First-principles data

formula & space group & system & functional & remark & result & experiment \\
\hline
Ir3Th3O11 & Pn-3, cubic & - & DFT-r2SCAN & - & shear modulus 46 GPa; Young's modulus of elasticity 130 GPa & - \\
MoTi9N10 & P4/m, tetragonal & - & DFT-r2SCAN & - & total magnetic moment per atom 0.00 μB/atom & - \\
Sn(NO3)4 & P21/c & - & r2SCAN+rVV10 & - & total magnetic moment per atom 0.00 μB/atom & - \\
AgBiTe2 & R-3m & - & r2SCAN+rVV10 & - & total magnetic moment per atom 0.00 μB/atom & - \\
Ru2ScHo2Si3 & Cmcm, orthorhombic & - & DFT-r2SCAN & 4f levels left out & calculated energy gap 0.00 eV & - \\
Bi2OS2 & P4/nmm, tetragonal & - & r2SCAN+D4 & - & calculated energy gap 1.10 eV & optical gap 0.99 eV (from a Tauc plot that assumes a direct transition, at an unstated temperature, by diffuse reflectance, on a powder) \\
ThGeO4 (thorium germanate) & I41/a, tetragonal & - & DFT-HSE06 & without LO-TO splitting & ω_max(Γ) 785 1/cm & - \\
Al4YN5 & P63mc, hexagonal & - & DFT-r2SCAN & - & shear modulus 110 GPa; Young's modulus of elasticity 274 GPa & - \\
Zr2CO & P63/mmc & (0001) surface & RPBE & - & ΔE_H (RPBE) -0.99 eV & - \\
NaFe4As2 & P42/mnm & - & a learned potential, on slabs that it relaxed and DFT didn't & - & weighted surface energy ⟨γ⟩ from the Wulff construction (slabs optimised with an ML potential, not with DFT) 1.25 J m⁻²; Wulff area fraction of the main facet family from slabs relaxed with a machine-learning potential but not with DFT 32 %; flatness of the equilibrium crystal shape from slabs relaxed with a machine-learning potential rather than DFT 1; elongation of the Wulff polyhedron based on surface slabs relaxed by a machine-learned force field instead of DFT 1.1; equilibrium morphology sphericity (slabs optimised by ML potential, not by DFT) 0.96 & - \\
CdW2 & Cmme, orthorhombic & - & DFT-r2SCAN & - & total magnetic moment per atom 0.00 μB/atom & - \\
Al11Cu10SiO23F & Pm, monoclinic & - & r2SCAN+U+rVV10 & - & heat of formation -2.46 eV per atom & - \\
Au2BeO4 & P4/nmm, tetragonal & bands: hse06, direction: fastest, kelvin: 300, field: 100, length: 50 & ensemble Monte Carlo (on r2SCAN's valleys corrected by HSE06) & - & maximum electron drift velocity 0.73 10⁷ cm/s; field required for 90% of maximum electron velocity 83 kV/cm; drop in electron drift velocity from its peak to its value at twice the peak field 6 %; drift velocity of electrons in an electric field of 100 kV/cm 0.69 10⁷ cm/s; average carrier energy for electrons under a 100 kV/cm applied field 0.080 eV; transient electron drift velocity averaged over the initial 50 nm at 100 kV/cm 0.67 10⁷ cm/s & - \\
Cr9S14 & P6/m, hexagonal & - & DFT-r2SCAN & - & average volume per atom 24.1 Å³/atom & - \\
HfNiLi2O4 & P4122, tetragonal & - & r2SCAN+U & - & largest site-resolved magnetic moment 1.70 μ_B; volume magnetization μ0M 0.00 T; energy gain of the FM state over the most stable alternative spin configuration -3 meV per magnetic atom & - \\
CuErGe & P63mc, hexagonal & - & DFT-r2SCAN & - & bulk modulus 100 GPa & - \\
Ni3La2Ge5 (021) surface & Ibam, orthorhombic & spin polarisation off & DFT-r2SCAN & - & E_surf 1.13 J m⁻² & - \\
VZrSi & P4/nmm, tetragonal & element: Zr & DFT-r2SCAN & - & average screening contribution to the Zr 3d5/2 shift 0.22 eV & - \\
Zn4CuBa4Cs2Si29 & I-4, tetragonal & - & DFT-r2SCAN & - & shear modulus 54 GPa; Young's modulus of elasticity 129 GPa & - \\
Ni4B3 (101) surface & Pnma, orthorhombic & slab: large & RPBE & - & ΔE_N (RPBE) -0.92 eV; ΔE_O (RPBE) -0.61 eV; nitrogen adsorption energy minus oxygen adsorption energy calculated with the RPBE functional -0.32 eV & - \\
BeCoRhO4 & Pnma & - & DFT-HSE06 & - & heat of formation -1.67 eV per atom & - \\
AcNiC2 & Cc & - & DFT-r2SCAN & - & shear modulus 60 GPa; Young's modulus of elasticity 156 GPa & - \\
hexagonal rhenium diboride (10-10) surface & - & - & RPBE & - & ΔE_O (RPBE) -0.41 eV & - \\
AgKSe & P63/mmc, hexagonal & - & DFT-HSE06 & - & calculated energy gap 1.13 eV & - \\
HfGa2Se2S2 & P-3m1, trigonal & - & DFT-r2SCAN & - & calculated energy gap 0.80 eV & - \\
Mo5O12 & R-3c, rhombohedral & - & r2SCAN+U & - & total magnetic moment per atom 0.00 μB/atom & - \\
La4TiO4Se4 & C2/m & - & DFT-HSE06 & - & calculated energy gap 1.49 eV & - \\
ZrVZn4 & F-43m & - & DFT-r2SCAN & - & total magnetic moment per atom 0.47 μB/atom & - \\
Rb3S2H3Se & P21/m, monoclinic & - & r2SCAN+rVV10 & - & density 2.81 g/cm³; energy above the convex hull of competing phases 15 meV per atom; E_coh per atom 2.92 eV per atom & - \\
Os2ThP2 & P4/nmm, tetragonal & - & DFT-r2SCAN & - & shear modulus 96 GPa; Young's modulus of elasticity 252 GPa & - \\
Mn2CaSi4O12 & P-1, triclinic & - & r2SCAN+U+rVV10 & - & shear modulus 41 GPa; Young's modulus of elasticity 104 GPa & - \\
Cu6Si & Cmcm & - & DFT-r2SCAN & - & shear modulus 61 GPa; Young's modulus of elasticity 162 GPa & - \\